DFT results

In the lab, RbH (Fm-3m) shows a volume of 27.50 Å³/atom (diffraction). Calculations on rocksalt rubidium hydride with vdW-DF3-opt2 yield an average volume per atom of 26.1 Å³ per atom.
Measurements on BN (F-43m) find a zone-centre TO phonon of 31.6 THz (zincblende, Raman spectroscopy). Calculations on c-boron nitride with HSEsol yield an ω_TO(Γ) of 1094 cm-1.